r2SCAN meta-GGA gives wurtzite GaAs [#186] a mean atomic volume of 22.7 Å^3/atom. As measured, GaAs (F-43m) has a volume of 22.59 Å³/atom (diffraction). DFT (PBE) gives Cu2B2S3 [#12] (spin-paired calculation) a mean atomic volume of 15.4 Å^3/atom.